Calculated properties

According to r2SCAN, Ruddlesden–Popper Sr$_{3}$V$_{2}$O$_{7}$ has a mass per unit volume of 5.33 g cm⁻³, a decomposition energy ΔE$_{d}$ (compound minus competing phases) of -1 meV per atom and an energy of cohesion of 5.93 eV/atom.
According to r2SCAN+U, CdFe(SO$_{4}$)$_{2}$ in C2/m, no. 12 has a bulk elastic modulus of 69 GPa.
According to r2SCAN, ScTi2N2 in Immm has a bulk elastic modulus of 181 GPa.
According to HSE06, Ag2GaAlS4 in I-4 has a formation energy per atom of -0.77 eV/atom.
Experimentally, LiGaSe2 (Pna21) has a band gap of 3.66 eV (at 80 K, from the optical absorption edge, on a single crystal). At the HSE06 level, orthorhombic lithium gallium diselenide shows a calculated band gap of 3.21 eV.
According to HSEsol, ordered ZnTe$_{0.25}$Se$_{0.75}$ in R3m, no. 160 has a formation energy per atom of -0.77 eV/atom.
According to LDA, chalcopyrite MgSiP2 in I-42d has a formation energy per atom of -0.43 eV/atom.
According to r2SCAN+rVV10, the (10-14) surface of PbBi$_{4}$Te$_{7}$ in P-3m1, no. 164 has a specific surface energy of 0.42 J m-2.
At the r2SCAN level, Ba$_{4}$Cd in I4/mmm, no. 139 shows a cell volume per atom of 55.5 Å³ per atom.
At the r2SCAN+rVV10 level, K$_{2}$Na$_{4}$Co$_{2}$O$_{5}$ in P4$_{2}$/mnm, no. 136 shows a mass per unit volume of 3.08 g cm⁻³, a decomposition energy ΔE$_{d}$ (compound minus competing phases) of -13 meV per atom and an energy of cohesion of 3.77 eV/atom.
According to r2SCAN, Ni$_{6}$AlSn in P4/mmm, no. 123 has a mass per unit volume of 8.78 g cm⁻³, a decomposition energy ΔE$_{d}$ (compound minus competing phases) of 12 meV per atom, an energy of cohesion of 4.61 eV/atom and an electronic density of states at the Fermi level N(E$_{F}$) of 0.41 per eV per atom.
At the r2SCAN level, La$_{2}$RuN$_{3}$ in Immm, no. 71 shows a modulus of elasticity in shear of 84 GPa and a Young's modulus of elasticity of 215 GPa.